## Ga3LaSc2 (P4/mmm)
rev-vdW-DF2 results
formation energy: -0.61 eV/atom

## InOSn3 (Pm-3m), (001) plane strained biaxially by +1%
SevenNet-l3i5 (machine-learned potential) results
energy relative to the unstrained cell: 0.415 meV/atom
mean in-plane stress, positive in tension: 0.279 GPa

## PbS4Sr3 (P4/mmm)
DFT (PBEsol) results
elastic Debye temperature: 292.8 K

## AlRbSi (P6_3/mmc)
DFT (PBEsol) results
shear modulus (Hill average): 23.13 GPa
Young's modulus (Hill average): 56.38 GPa
elastic constant C11: 103.0 GPa
elastic constant C12: 31.69 GPa
elastic constant C13: 5.17 GPa

## SeZn (R3m), (0001) plane strained biaxially by +1%
HSE06 hybrid DFT results
volume: 23.5 Å³/atom
observed: unstrained SeZn (F-43m): volume = 22.76 Å³/atom (diffraction)

## N2TeZr2 (P6_3/mmc), at p = 15 GPa
SevenNet-0 (machine-learned potential) results
lowest optical phonon at the zone centre (negative if imaginary): 71.58 cm⁻¹

## Cl4InNaRb2 (P2/m)
evGW0@r2SCAN results
calculated band gap: 5.43 eV

## wolframite-type GaO4Ta (P2/c)
DFT (PBEsol) results
lowest optical phonon at the zone centre (negative if imaginary): 113.3 cm⁻¹
mean electronic relative permittivity: 5.076
mean lattice thermal conductivity at 300 K: 8.948 W/(m K)
mean lattice thermal conductivity at 300 K with a single isotope of each element: 8.968 W/(m K)
long-wavelength refractive index (mean over directions): 2.253

## PdAu4Sn (C2/m)
SevenNet-l3i5 (machine-learned potential) results
remark: without LO-TO splitting
highest zone-center phonon frequency: 127 cm-1

## MoSiV2 (Ama2)
DFT (PBEsol) results
volume: 13.1 Å³/atom

## Mg2SSe (P-4m2), +1.5% biaxial strain in the (100) plane, other dimensions held
DFT-LDA results
calculated band gap: 2.43 eV

## Lu2NaNbO6 (R3)
r2SCAN meta-GGA results
volume: 13.1 Å³/atom

## Al2Ga3InP6 (P3m1)
HSE06 hybrid DFT results
calculated band gap: 1.81 eV

## AuPt2Sc3 (P4/mmm)
optB88-vdW results
remark: doubtful: it includes the strain energy of another functional's geometry
formation energy: -1.17 eV/atom

## CoCuIn3 (P3m1), (11-20) plane strained biaxially by +2%
SevenNet-0 (machine-learned potential) results
volume: 18.9 Å³/atom

## Ta2MoN3 (R32), +2% uniaxial strain along [0001]
HISS results
calculated band gap: 0.00 eV

## CdF2I2Rb2 (I4/mmm)
SevenNet-0 (machine-learned potential) results
elastic constant C44: 4.42 GPa
Poisson's ratio (Hill average): 0.270
longitudinal speed of sound in a polycrystal: 2.319 km/s
transverse speed of sound in a polycrystal: 1.301 km/s
elastic Debye temperature: 137.1 K

## Sc2GaAlN4 (P2/m), -1% uniaxial strain along [100]
r2SCAN meta-GGA results
volume: 10.1 Å³/atom

## KNaPRb (F-43m)
DFT-LDA results
formation energy: -0.28 eV/atom

## CoInRuSc (F-43m)
PET-OMat-S (machine-learned potential) results
remark: without LO-TO splitting
highest zone-center phonon frequency: 220 cm-1

## CaMgGe (F-43m)
HSEsol results
calculated band gap: 1.06 eV

## Al2Se2Te (I4_1md), at p = 2 GPa
r2SCAN meta-GGA results
change in volume: -6.399 %

## BaHMgP (P6_3mc)
DFT (PBEsol) results
lowest optical phonon at the zone centre (negative if imaginary): 68.73 cm⁻¹
mean electronic relative permittivity: 7.106
long-wavelength refractive index (mean over directions): 2.666

## Ag2AlBTeSe3 (P1)
DFT-LDA results
mean electron effective mass: 0.14 m_e